DFT results

Compound; Space group; Case; Functional; Result; observed
AlB2-type titanium diboride; -; -; PET-OMAD-S (machine-learned potential); "elastic constant C44 238.8 GPa; Poisson's ratio (Hill average) 0.118; longitudinal speed of sound in a polycrystal 11.17 km/s; transverse speed of sound in a polycrystal 7.353 km/s; elastic Debye temperature 1180 K"; C44 = 250 GPa (single crystal), Poisson's ratio = 0.11 (298 K), longitudinal speed of sound = 11285 m/s (ceramic), transverse speed of sound = 7.53 km/s (polycrystal, 293 K, evaluation of measured elastic moduli), Debye temperature = 1024 K
antifluorite sodium selenide; -; -0.5% biaxial strain in the (111) plane; PBEsol; "energy relative to the unstrained cell 0.280 meV/atom; mean in-plane stress, positive in tension -0.260 GPa"; -
cubic diamond (carbon); -; +2% biaxial strain in the (001) plane; PBE+D3(BJ); calculated band gap 3.6 eV; unstrained C (diamond, Fd-3m): band gap = 5.5 eV (298 K)
Na2PbO2; I4/mmm; -; PBEsol; energy of formation -1.0 eV per atom; -
CsCl-type cobalt aluminide; -; -; r2SCAN; resistivity at 300 K 3 μΩ cm; resistivity = 16.6 μΩ cm
NiGa2; P-3m1; -; r2SCAN; energy of formation -0.1 eV per atom; -
RuIrSi2; P4/mmm; -; SCAN; energy of formation -0.5 eV per atom; -
2H-tin(IV) sulfide; -; -0.75% uniaxial strain along [1-100]; PBE+D3(BJ); bulk modulus 37 GPa; SnS2 (berndtite, P-3m1): bulk modulus = 29 GPa (single crystal, linear P-V fit to 5 GPa, static compression)
antifluorite magnesium germanide; Fm-3m; -; PET-OMAD-S (machine-learned potential); "shear modulus (Hill average) 35.30 GPa; Young's modulus (Hill average) 85.24 GPa; elastic constant C11 95.54 GPa; elastic constant C12 25.04 GPa; elastic constant C44 35.33 GPa; highest zone-centre vibration of the computed cell 310.3 cm⁻¹"; shear modulus = 46.9 GPa (single crystal, isotropic average of measured single-crystal elastic constants), C11 = 117.9 GPa, C12 = 23 GPa (single crystal, 298 K, adiabatic), C44 = 46.5 GPa
In2AlSb3; Imm2; -; HSE06@PBE; calculated band gap 0.9 eV; -
ZrTiGe; R3m; -; LDA; volume 19 Å³ per atom; -
TiNiGe half-Heusler; -; at 3 GPa; LDA; volume 14 Å³ per atom; -
rock-salt hafnium mononitride; Fm-3m; +2.4% biaxial strain in the (110) plane, other dimensions held; PET-MAD-S 1.6 (machine-learned potential); "energy relative to the unstrained cell 21.43 meV/atom; mean in-plane stress, positive in tension 11.64 GPa"; -
Ti3AlC; Pm-3m; -2.25% biaxial strain in the (001) plane; r2SCAN; volume 14 Å³ per atom; -
zinc-blende gallium(III) arsenide; -; -1.2% uniaxial strain along [110]; HSE06@PBE; calculated band gap 1.2 eV; unstrained GaAs (zincblende, F-43m): band gap = 1.4 eV
2H-SiC; P63mc; -; PBEsol; hole mass (harmonic mean over directions) 0.719 m_e; SiC (6H, P63mc): hole mass = 1 m_e (single overall value)